DFT results

- chalcopyrite ZnSnN$_{2}$, at 2.5 GPa: HSE06 volume 13.3 Å³ per atom
- In1 Se1 (Pnnm): PBEsol (remark: doubtful: it relaxed to a cell whose proportions differ from the given one's by over 8%) volume 25.5 Å³ per atom
- Ag2 Cu1 Pt3 (P-3m1), +2% uniaxial strain along [11-20]: HSE06 volume 15.4 Å³ per atom
- NbRuRhAl (I-4m2): r²SCAN-L volume 14.9 Å³ per atom
- Pt1 Ti1 Zr1 (I4mm): PET-OMat-S (machine-learned potential) volume 18.1 Å³ per atom
- β-Ga$_{2}$O$_{3}$ (C2/m), -1.5% biaxial strain in the (010) plane: PBEsol volume 10.3 Å³ per atom [experimental value: unstrained Ga2O3 (C2/m): volume = 10.44 Å³/atom (273 K, diffraction)]
- CsRbLi2Hg2Se4 (Cmm2): PET-MAD-S 1.6 (machine-learned potential) volume 30.0 Å³ per atom
- Mg1 Se3 Te2 Zn4 (Cm), +2% biaxial strain in the (001) plane: PBEsol volume 25.8 Å³ per atom
- CoC2N2S2 (C2/m), at 0.5 GPa: r²SCAN+rVV10 volume 15.8 Å³ per atom [experimental value: CoC2N2S2 (C2/m) at ambient pressure: volume = 16.55 Å³/atom (2 K, diffraction)]
- rock salt ZrN, -3% uniaxial strain along [111]: r2SCAN volume 11.9 Å³ per atom [experimental value: unstrained ZrN (Fm-3m): volume = 11.99 Å³/atom (diffraction)]
- FrBa2F5 (I4/mmm): PBEsol volume 22.5 Å³ per atom
- LiAlS2 (P-4m2): r2SCAN volume 19.4 Å³ per atom